DFT results

| compound | space group | system | experiment | functional | remark | result |
|---|---|---|---|---|---|---|
| Cs4CuMnF8 | I4/mcm | - | - | PBE+U | - | energy of formation -2.8 eV/atom |
| NiTa2O6 | P42/mnm | spins alternating (001) planes | - | LDA (VWN) | - | net moment 0.0 μB/atom |
| In6TeSSe4 | Cm | -3.6% biaxial strain in the (001) plane, other dimensions held | - | PBEsol+D3(BJ) | - | calculated band gap 0.7 eV |
| Cu3Zn2 intermetallic | R-3m, No. 166 | under biaxial strain of +4.5% in the (0001) plane | - | GGA-PBE | doubtful | density of states within about 0.2 eV of the Fermi level 0.336 states/eV per atom |
| Al3PAs2 | Imm2 | -1.5% uniaxial strain along [010], other dimensions held | - | r²SCAN | doubtful | mean electron mass 0.31 m_e |
| LiCuCl2 (lithium copper chloride) | P4/mmm, No. 123 | - | - | GGA-PBEsol | - | lowest optical phonon at the zone centre (negative if imaginary) -144.9 cm⁻¹ |
| ZrTiSe4 | P4/mmm | - | ZrTiSe4 (P2/m): volume = 23.13 Å³/atom (diffraction) | GGA-PBEsol | - | volume 22 Å³/atom |
| In4GaPAs4 | I4mm | - | - | PET-OMat-S (machine-learned potential) | - | volume 23 Å³/atom |
| NbP (niobium phosphide) | I4_1md, No. 109 | under biaxial strain of +2.25% in the (001) plane, other dimensions fixed | unstrained NbP (I41md): highest zone-centre phonon = 391 cm⁻¹ (single crystal, Raman at room temperature) | PET-OMat-S (machine-learned potential) | without LO-TO splitting | top optical phonon 345 cm-1 |
| LaCo4P12 (lanthanum cobalt phosphide) | Im-3, No. 204 | - | - | GGA-PBE | - | lattice constant a 7.823 Å |
| Zn2PBr | - | two-dimensional (2D) nanosheet, uniaxially strained by -0.75% along a shortest lattice vector | - | revPBE+SOC | doubtful | ionization energy 4.1 eV |
| wurtzite InSb | P6_3mc, No. 186 | under biaxial strain of +2.4% in the (11-20) plane | unstrained InSb (F-43m): highest zone-centre phonon = 184.8 cm⁻¹ | PET-OMAD-S+D3(BJ) (machine-learned potential) | without LO-TO splitting | top optical phonon 175 cm-1 |
| WMo3S8 | Pmm2 | - | - | HSE06@PBE | - | calculated smallest direct gap 1.959 eV |
| CsGaOSe | Pmm2, No. 25 | - | - | SCAN | - | density of states within about 0.2 eV of the Fermi level 0.121 states/eV per atom |
| K2NaGaAs2 | Ibam | -3% biaxial strain in the (001) plane | - | WC | - | mean electron mass 0.13 m_e |
| TiRuC (titanium ruthenium carbide) | P-62m, No. 189 | - | - | BLYP | - | density of states within about 0.2 eV of the Fermi level 0.633 states/eV per atom |